Computed values

| compound | space group | functional | result | experiment |
|---|---|---|---|---|
| NaSbP$_2$S$_6$ | P2$_1$/c | DFT-r2SCAN | calculated gap slope with log volume 1.15 eV; calculated least direct gap slope with log volume 0.56 eV | - |
| Pb3Zn3WO6(PO4)2 | P321 | r2SCAN shifted to the HSE06 gap | refractive index at long wavelengths 2.00; electronic permittivity 4.01; refractive index at 589 nm 2.06; birefringence at long wavelengths 0.020; birefringence at 589 nm 0.026; Abbe number 25 | - |
| K3Cd2ZnF9 | P-3m1 | r2SCAN + SOC | valence spin splitting 0.00 meV; valence spin splitting coefficient α 0.00 eV Å; conduction spin splitting 0.00 meV; conduction spin splitting coefficient α 0.00 eV Å | - |
| Sr2CuRh3O8 | Cm | r2SCAN+U | energy above hull 83 meV/atom; density 5.90 g/cm³ | - |
| CaTl$_2$GeBr$_6$ | R3 | r2SCAN+rVV10 | hole mass (in the ab plane) 1.8 m_e; hole mass (along c) 2.6 m_e | - |
| Ga$_2$Ag$_2$Ba | I4/mmm | DFT-r2SCAN | volume 23 Å³ per atom | - |
| InBi$_2$AgS$_5$ | Cmc2$_1$ | DFT-r2SCAN | bulk modulus 39 GPa | - |
| CaAsP | Cc | DFT-r2SCAN | electrons per atom (filled shells, As 4s) 1.7; band centre from the valence band top (filled shells, As 4s) -11.12 eV; electrons per atom (filled shells, As 4p) 3.8; band centre from the valence band top (filled shells, As 4p) -3.44 eV; electrons per atom (filled shells, P 3p) 3.9; band centre from the valence band top (filled shells, P 3p) -3.32 eV | - |
| In$_3$FrBr$_8$ | P$\bar{3}$m1 | r2SCAN + SOC | valence spin splitting 0.00 meV; valence spin splitting coefficient α 0.00 eV Å; conduction spin splitting 0.00 meV; conduction spin splitting coefficient α 0.00 eV Å | - |
| AlGaMg$_2$ | P2$_1$/m | DFT-r2SCAN | reflectance (450 nm) 75 %; reflectance (550 nm) 70 %; reflectance (633 nm) 65 %; reflectance (650 nm) 65 % | - |
| ZnHf$_4$P | I422 | DFT-r2SCAN | states at the Fermi level per eV per atom of its element (Hf 5d) 0.97; states at the Fermi level per eV per atom of its element (Zn 3d) 0.024; states at the Fermi level per eV per atom of its element (P 3p) 0.071 | - |
| Bi3InTe6 | Cmc21 | r2SCAN + SOC | valence spin splitting 49 meV; conduction spin splitting 87 meV; conduction spin splitting coefficient α 2.2 eV Å | - |
| YbCaSbI | R3m | r2SCAN+rVV10 | plasma frequency 0.63 eV; rms Fermi velocity 1.66 ×10⁵ m/s; resistivity times mean free path 355 ×10⁻¹⁶ Ω m²; lowest plasma frequency 0.58 eV; highest plasma frequency 0.65 eV; resistivity times mean free path along best axis 331 ×10⁻¹⁶ Ω m² | - |
| In$_3$IrCa$_2$ | P6$_3$/mmc | DFT-r2SCAN | mean Bader charge (Ca) 1.34 e; mean Bader charge (Ir) -1.64 e; mean Bader charge (In) -0.35 e | - |
| TiO | P-6m2 | r2SCAN+U | mean Bader charge (Ti) 1.38 e; mean Bader charge (O) -1.38 e | - |
| GdLa$_2$SbO$_7$ | Imma | r2SCAN shifted to the HSE06 gap | onset of direct absorption at 1 per μm 4.90 eV; calculated onset above band gap 0.51 eV; onset of direct absorption at 10 per μm 5.74 eV; direct absorption at 589 nm 0.00 per μm; efficiency of an ideal solar cell 0.5 μm thick by direct absorption 0.0 % | - |
| FeBa$_2$SbSe$_5$ | Pnma | r2SCAN+rVV10 | electron mass (along b) 2.2 m_e; electron mass (along c) 8.9 m_e; electron mass (along a) 49 m_e | - |
| TlPb2TaO6 | C2/m | r2SCAN shifted to the HSE06 gap | calculated onset above band gap 0.37 eV; onset of direct absorption at 10 per μm 4.06 eV; direct absorption at 589 nm 0.00 per μm; efficiency of an ideal solar cell 0.5 μm thick by direct absorption 5.0 % | - |
| Zr$_7$PS$_{12}$ | R$\bar{3}$ | DFT-r2SCAN | volume 23 Å³ per atom | - |
| AlGaNi$_4$Ti$_2$ | P4/mmm | DFT-r2SCAN | states at the Fermi level 0.82 per eV per atom | - |
| Hg2GeTe4 | I-4 | r2SCAN+rVV10 | nearest neighbours (Ge–Te) 2.61 Å; nearest neighbours (Hg–Te) 2.83 Å | - |
| PtPdRhNb | I$\bar{4}$m2 | DFT-r2SCAN | mean interband ε2 from 800 to 2500 nm 35 | - |
| C$_8$H$_2$O$_4$Br$_4$ | C2/m | r2SCAN+rVV10 | formation energy -0.3 eV per atom | - |
| C6H6BClO2 | P21/c | r2SCAN+rVV10 shifted to the HSE06 gap | refractive index at long wavelengths 1.73; electronic permittivity 2.99; refractive index at 589 nm 1.77; birefringence at long wavelengths 0.312; birefringence at 589 nm 0.353; Abbe number 22 | - |
| FeCr$_2$O$_{10}$N | C2/m | r2SCAN + SOC | magnetic anisotropy constant 0.065 MJ/m³; magnetic anisotropy energy 0.071 meV per magnetic atom | - |
| Au$_3$Pt$_2$La | P6/mmm | DFT-r2SCAN | electrons per atom (filled shells, Au 5d) 9.6; band centre from the Fermi level (filled shells, Au 5d) -4.83 eV | - |
| CsCl-type CuGd | - | DFT-r2SCAN | volume 21 Å³ per atom | volume 21.47 Å³/atom (diffraction) |
| Hf$_3$Si | I4/mmm | DFT-r2SCAN | volume 20 Å³ per atom | - |
| Nd$_5$Ce$_3$N$_8$ | R$\bar{3}$m | DFT-r2SCAN | states at the Fermi level 0.49 per eV per atom | - |
| InYPbCl$_6$ | P$\bar{3}$1c | r2SCAN+rVV10 | electron density of states mass 1.6 m_e; effective density of conduction states at 300 K 5.2e+19 per cm³; distance to the next conduction band 0.03 eV; hole mass 2.5 m_e; hole density of states mass 4.3 m_e; effective density of valence states at 300 K 2.2e+20 per cm³ | - |
| Cu$_9$Mn$_3$La$_2$As$_7$ | P$\bar{6}$ | DFT-r2SCAN | mean Bader charge (La) 1.58 e; mean Bader charge (Mn) 0.95 e; mean Bader charge (Cu) 0.10 e; mean Bader charge (As) -0.99 e | - |
| Ca$_2$B$_2$O$_5$ (calcium pyroborate) | P$\bar{1}$ | DFT-r2SCAN | formation energy -3.0 eV per atom | Ca2B2O5 (phase not stated): formation enthalpy -651.6 kcal/mol (298 K) |